Calculated properties

[HSE06 hybrid DFT] Li2TlAs (No. 225), using the Li2TlSb cell parameters (remark: doubtful: the gap is so narrow that the bands may be crossed or inverted): theoretical band gap = 0.09 eV
[PET-OMAD-S (machine-learned potential)] MgCu2Zn4 (No. 139) (remark: without LO-TO splitting): top zone-centre optical mode = 271 cm-1
[r2SCAN meta-GGA] Ba2Au (No. 166): electronic density of states near the Fermi level (within about 0.2 eV) = 0.922 states/eV per atom, average vF = 3.849 10⁵ m/s, orientationally averaged unscreened plasma frequency = 2.922 eV, in-plane Drude plasma frequency = 2.753 eV, intraband plasma frequency ωp (E ∥ c) = 3.234 eV, orientation-averaged ρλ product = 24.14 10⁻¹⁶ Ω m²
[DFT (PBEsol)] Ga4AlAs5 (No. 82): longitudinal sound velocity vl (polycrystalline) = 5.041 km s⁻¹, isotropic aggregate VS = 2.918 km s⁻¹, Debye temperature ΘD from the average sound velocity = 340.5 K
[r2SCAN meta-GGA] Na2BeGeSe3S (No. 1) (remark: without LO-TO splitting): top zone-centre optical mode = 521 cm-1
[DFT (PBEsol)] TiAs (No. 129): lowest optical phonon frequency at Γ (imaginary shown as negative) = 88.42 cm-1, phonon contribution to the basal-plane electrical resistivity at 300 K = 18.68 μΩ-cm, c-axis electron-phonon resistivity at 300 K = 71.46 μΩ-cm, electron-phonon mass enhancement parameter λ = 0.396, electronic mean free path ℓ at 300 K = 5.017 nm; vs measured: TiAs (P63/mmc): resistivity 430 μΩ cm (powder, 300 K, four-lead)
[MACE-MPA-0 (machine-learned potential)] Zr3CuZn2 (P4/mmm): formation energy per atom = -0.22 eV/atom
[DFT (PBEsol)] BaAs (P-6m2): polycrystalline shear modulus in the Voigt-Reuss-Hill approximation = 16.73 GPa, modulus of elasticity (Hill average) = 43.32 GPa, elastic constant C11 = 66.98 GPa, elastic constant C12 = 40.47 GPa, elastic constant C13 = 15.01 GPa